We ran DFT-PBE on a (110) film of SrCa2F6 (about 10 Å thick ({111} on the underlying cubic axes), with H for the outermost F) and found that its ionization potential is 5.79 eV.

When Zn substituting for Al in Ti2AlN [P63/mmc] (25% Zn) is calculated with DFT-PBEsol, the unit-cell edge length a is 2.968 Å, the lattice parameter c is 13.45 Å, the average distance from the dopant site to its 12 nearest neighbors is 2.874 Å and the change in cell volume per atom is -0.294 %.

When the (1 0 0) face of SnAu₂Te₃ [Imm2, #44] (4.6-Å-thick slab) is calculated with DFT-PBE, the E_vac − E_F is 4.54 eV.

When NbTi₄N₅ [I4/m, #87] is calculated with DFT-PBE, the mean density of states in a window of roughly ±0.2 eV centred on E_F is 0.395 states/eV per atom.

When GeSi₅ [Imm2, #44] is calculated with WC (remark: doubtful: it includes the strain energy of another functional's geometry), the heat of formation is 0.01 eV/atom.

We ran RPBE on the (112̄0) face of AlGaNAs [P3m1, #156] (7.0-Å-thick slab) (remark: doubtful: it includes the strain energy of another functional's geometry) and found that its surface energy is -0.27 J/m2.

We ran DFT-PBEsol on a neutral O interstitial in AlB2-type TaB2 [P6/mmm] (24-atom cell) and found that its mean density of states in a window of roughly ±0.4 eV centred on E_F is 0.275 states/eV per atom.

When PtSeTe [P3m1, #156] is calculated with DFT-PBEsol, the V/N is 21.8 Å³/atom.

When neutral As on the Ga site (site 1 of 4) in Al₂Ga₄As₅N [Pm, #6] (24-atom simulation cell, with respect to the elemental phases) is calculated with DFT-PBEsol, the defect formation enthalpy ΔH_f is 1.47 eV.

We ran DFT-PBE on ZnSiP2 [P3m1] and found that its mean density of states in a window of roughly ±0.2 eV centred on E_F is 0.221 states/eV per atom and its ⟨v_F⟩ is 3.659 10⁵ m/s.

When NiIrSi₂ [Pmn2₁, #31] is calculated with DFT-PBE, the V/N is 13.5 Å³/atom.

When the (1 0 1) face of NiMo [P4/mmm, #123] (6.4-Å-thick slab) is calculated with vdW-DF-cx (remark: doubtful: it includes the strain energy of another functional's geometry), the surface energy is 2.91 J/m2.

We ran RPBE+D3 on BiSbSeTe₂ [R3m, #160] and found that its bulk elastic modulus is 29 GPa.

When a neutral missing S atom in Pb₂SSe [R3̄m, #166] (28-atom simulation cell, with respect to the elemental phases) is calculated with DFT-PBE (remark: doubtful), the defect formation enthalpy ΔH_f is 1.78 eV.

When Pb3HfZrTiO9 [Cm] is calculated with WC (remark: doubtful), the electron band mass is 0.42 m_e.

When the (101̄0) face of hexagonal PbPt (7.5-Å-thick slab) is calculated with DFT-PBE (remark: doubtful: it includes the strain energy of another functional's geometry), the surface energy is 0.74 J/m2.

When the (1 1 0) face of galena (lead(II) sulfide) [Fm3̄m, #225] (10.4-Å-thick slab) is calculated with DFT-PBE (remark: doubtful: it includes the strain energy of another functional's geometry), the surface energy is 0.45 J/m2.

When Sn4Ge2HfSiO16 [Fmmm] is calculated with DFT (r2SCAN), the calculated density is 6.870 g cm⁻³, the average nearest-neighbor distance is 1.928 Å, the unit-cell edge length a is 6.153 Å, the b is 12.91 Å, the lattice parameter c is 13.17 Å and the average nearest-neighbor distance around Si (CN = 6) is 1.848 Å.

When a neutral La interstitial in tetragonal LaOF [P4/nmm] (24-atom cell, from the pure elements) is calculated with SevenNet-0+D3(BJ) (machine-learned potential), the defect formation enthalpy ΔH_f is 4.97 eV.

We ran PW91 on HfZrGeSiO₈ [Pmmm, #47] and found that its calculated bandgap energy is 1.34 eV.

When Ca₃As₂O₈ [R3̄m, #166] is calculated with DFT-PBEsol, the electron band mass is 0.43 m_e.

We ran DFT-PBE on Ni3Al4 [C2/m] and found that its V/N is 14.5 Å³/atom.

When a neutral O interstitial in Sn₂GeSiO₈ [Cmm2, #35] (supercell of 24 atoms) is calculated with DFT-PBEsol, the calculated largest energy gap near the Fermi level is 1.694 eV and the calculated HOMO-LUMO gap is 1.694 eV.

We ran rev-vdW-DF2 on a nanosheet of Sn₂SSe₂Te [Pm, #6] (layer count 2) (remark: doubtful) and found that its E_vac − E_F is 5.60 eV.

When Sn substituting for As in LiAsSe2 [C2/m] (1 in 8) is calculated with WC, the calculated HOMO-LUMO gap is 0.000 eV.

When the (100) surface of MnSeO3 [Pnma] (9.0 Å film) is calculated with DFT (LDA) (remark: not the ground state), the largest atomic spin magnetic moment is 4.808 Bohr magnetons.

We ran DFT-PBE on the (0 1 0) face of ZrTiCrN₃ [Imm2, #44] (4.4-Å-thick slab) and found that its average nearest-neighbor distance is 2.093 Å, its geometric slab thickness excluding atomic radii is 2.586 Å and its closest atom–atom distance is 2.033 Å.

We ran DFT-PBEsol on B substituting for C in α-cristobalite-like CO2 [P41212] (25% B) and found that its unit-cell edge length a is 4.132 Å, its lattice parameter c is 5.574 Å, its average distance from the dopant site to its 4 nearest neighbors is 1.462 Å and its change in cell volume per atom is 5.018 %.

We ran AM05 on anatase IrO2 [I41/amd] and found that its mean density of states in a window of roughly ±0.2 eV centred on E_F is 0.597 states/eV per atom.

When a neutral missing S atom (3-fold site) in CuScS₂ [P3m1, #156] (supercell of 36 atoms) is calculated with DFT-PBE, the avg. 1NN radial relaxation around the defect (+ outward, − inward) is -0.660 Å and the maximum atomic displacement in the host lattice is 0.689 Å.

When hexagonal tungsten(VI) oxide [P6/mmm, #191] is calculated with DFT-PBEsol, the heat of formation is -2.18 eV/atom. In the lab, WO3 (P21/c) shows a formation enthalpy of -842.9 kJ/mol.

When the (0 1 0) face of NiFe₃Si₂ [Amm2, #38] (3.9-Å-thick slab) is calculated with PET-OMat-S (machine-learned potential), the surface energy is 1.50 J/m2.